First-principles data

| crystal | symmetry | system | theory | remark | calculated band gap E_g [eV] | observed |
|---|---|---|---|---|---|---|
| Ti3Ru2Sn3(10-10) | P-62m, #189 | 6.3 Å thick | r²SCAN | - | 0.0 | - |
| Pb6SeS2Br6 | C2/m | - | r2SCAN+rVV10 | - | 1.7 | - |
| LiFeSi2O6 pyroxene(001) | C2/c, #15 | 9.9 Å thick | r²SCAN | not the ground state | 0.3 | - |
| TiRh3 | Pm-3m | (111) surface, 8.8 Å film | LDA | - | 0.0 | bulk TiRh3 (Pm-3m): band gap 0 eV (a metal, no gap) |
| Al5AsSb4 | Imm2 | - | HSE12s+SOC | - | 1.4 | - |
| La4InTe3 | I4/mmm | (100) surface, 6.4 Å film | HSE06 | - | 0.0 | - |
| Sc2Co3Ga | P63/mmc | (10-10) surface, 4.3 Å film | HSE06 | - | 0.0 | - |
| PtPd3Te8(10-10) | P-3m1, #164 | 3.5 Å thick | HSE06 | - | 0.5 | - |
| CaMgYZn(110) | F-43m, #216 | 5.2 Å thick | r2SCAN+SOC | - | 0.0 | - |
| TiCo3 | - | (0001) film, thickness ≈ 8 Å, Mn substituted for the outermost Ti | WC | - | 0.0 | - |
| MgMo4Ir5 | P4/mmm, #123 | - | HSE06 | - | 0.0 | - |
| IrRhAu4Zn10 | Cmmm, #65 | - | SCAN+rVV10 | - | 0.0 | - |
| ZrIrGa2 | Cmcm | (001) surface, 12.8 Å film | HSE06 | - | 0.0 | - |
| AgZn2GaS4(100) | I-42m, #121 | 11.0 Å thick | HISS | - | 2.9 | - |
| CoNiCu2(11-20) | P3m1, #156 | 7.4 Å thick | r²SCAN | - | 0.0 | - |
| monoclinic wolframite scandium niobate(110) | - | 3.7 Å thick | GAM | - | 3.4 | bulk ScNbO4 (monoclinic wolframite-type, P2/c): band gap 4.8 eV (powder, UV-vis diffuse reflectance) |
| HgPb2Br4(110) | C2/m, #12 | 12.7 Å thick | HSE06 | - | 2.6 | - |
| LaPbO | P4/nmm, #129 | - | HSE06 | - | 0.0 | - |
| PtAgBi2(10-10) | P-3m1, #164 | 11.5 Å thick | HSE06 | - | 0.0 | - |
| RbLaS2 | R-3m | - | HSE06 | - | 3.5 | RbLaS2 (R-3m): band gap 3.84 eV (doped, band edge in photoluminescence excitation) |
| CuBiSF2 | Cmcm | (110) surface, 14.7 Å film | HSE06 | - | 3.4 | - |
| layered perovskite NaLaTiO4(100) | - | 5.6 Å thick | HSE06 | - | 3.9 | - |
| La2AgP2O | C2/m | (110) surface, 12.1 Å film | HISS+SOC | - | 1.3 | - |
| K2Na3LiNi2O4 | C222, #21 | - | LDA+U | - | 1.6 | - |